First-principles data

PtSn₃O₅ [Pc] was studied in r²SCAN+rVV10, where its E_form equals -0.99 eV per atom.
Ni₁₁Co₄La₃ [Cmmm] was studied in PBEsol+DMFT at 600 K with a fixed double counting, where its DMFT magnetic-ion character of the band-edge states (lesser of the two edge values, 0 if there is no gap or a broad band defines it) equals 0.00 %.
The (100) facet of BiSb [Pnma] was studied in r²SCAN+D4, where its work function Φ equals 3.88 eV.
CoCuSe₂ [P-42m] was studied in r²SCAN, where its largest site-resolved magnetic moment equals 2.29 μ_B, its volume magnetization μ0M equals 0.00 T, its absolute spin polarisation at the Fermi level equals 0.00 % and its energy change from FM to the most stable non-FM ordering equals -164 meV per magnetic atom.
Within r²SCAN+U+rVV10, VSn₂O₆ [P4₂/mnm] is found to have a volume per atom of 11.2 A^3/atom.
Within r²SCAN+U, Co₂CuLuO₄ [P-3m1] is found to have a stabilisation energy of spiral magnetic order with respect to the lowest-energy collinear order of 2.6 meV per magnetic atom, a spin-spiral rotation angle per unit length of 719 ° per nm, a spin-spiral wavelength λ of 5 Å and a deviation from collinearity of the nearest mutually rotated spins in the spin spiral of 60 °.
Hf₃O₄ [P2/m] was studied in r²SCAN (remark: the magnetic order is undecided), where its net magnetic moment μ equals 0.03 μ_B/atom.
Ba3MgO4 [Cmcm] was studied in r²SCAN, where its E_form equals -2.78 eV per atom.
Experiment gives NbO2 (distorted rutile, body-centred tetragonal, I41/a) a band gap of 0.88 eV (film, resistance versus temperature). Within HSE, NbO₂ [I4₁/a] is found to have a calculated VBM–CBM gap of 1.28 eV.
Within r²SCAN, the (112) facet of LiAlSe₂O₈ [C2] (remark: perhaps lowered by a distortion) is found to have a surface energy per unit area of 0.56 J/m².
Cr₂AgNa₂O₈ [P2₁/c] was studied in r²SCAN+U, where its volume per atom equals 14.5 A^3/atom.
Within r²SCAN, ZnWN2 [P3m1] is found to have a volume per atom of 10.2 A^3/atom.
Within r²SCAN+U, MoSn₂O₆ [Cc] is found to have a volume per atom of 11.9 A^3/atom.
Within r²SCAN, GaCoGe₂ [Cmcm] is found to have a volume per atom of 18.3 A^3/atom.
ScHfGe2N5 [P-1] was studied in r²SCAN, where its net magnetic moment μ equals 0.00 μ_B/atom.
In experiments on FeS (α, iron-rich pyrrhotite), the formation enthalpy is -100 kJ/mol. FeS [R-3m] was studied in r²SCAN+rVV10, where its E_form equals -0.39 eV per atom.
Within r²SCAN+U+rVV10, SnTiFeO₆ [P2₁] is found to have a calculated VBM–CBM gap of 0.34 eV.
Within r²SCAN, BaY2Mg2C3 [P21/m] is found to have a volume per atom of 21.9 A^3/atom.
Within r²SCAN, Mg₆As [Pmmn] is found to have a volume per atom of 23.1 A^3/atom.
Within r²SCAN, ScB [R-3m] is found to have an E_form of -0.65 eV per atom.
Within r²SCAN+rVV10, the (111) facet of Sn₂ZnSb₂ [C2/m] is found to have a surface energy per unit area of 0.61 J/m².
Within r²SCAN+rVV10, TaSc₂FeS₆ [F222] is found to have a calculated VBM–CBM gap of 0.00 eV.
Within r²SCAN, W₇Ti [Im-3m] is found to have a bulk modulus B0 of 294 GPa.
Mg3HfO5 [Pc] was studied in r²SCAN, where its net magnetic moment μ equals 0.00 μ_B/atom.
WRuNbTe₆ [Pmn2₁] was studied in r²SCAN+rVV10, where its volume per atom equals 25.9 A^3/atom.
NbIn₃S₆ [P2₁/m] was studied in r²SCAN+rVV10, where its net magnetic moment μ equals 0.00 μ_B/atom.
Within r²SCAN, RbBF₄ [Pnma] is found to have a bulk modulus B0 of 20 GPa.
Within HSE, Be₃Zn₄Se₇ [R3] is found to have a calculated VBM–CBM gap of 3.47 eV.
The (201) facet of CaMnP₂O₈ [C2/m] was studied in r²SCAN+U, where its surface energy per unit area equals 0.91 J/m².
SnPtF₇ [C2] was studied in r²SCAN+rVV10, where its calculated VBM–CBM gap equals 1.50 eV.
Within r²SCAN+U, BaGa4O7 [Pmn21] (no spin) is found to have a volume per atom of 14.3 A^3/atom.
IrAu₂O₃ [P2] was studied in r²SCAN, where its E_form equals -0.45 eV per atom.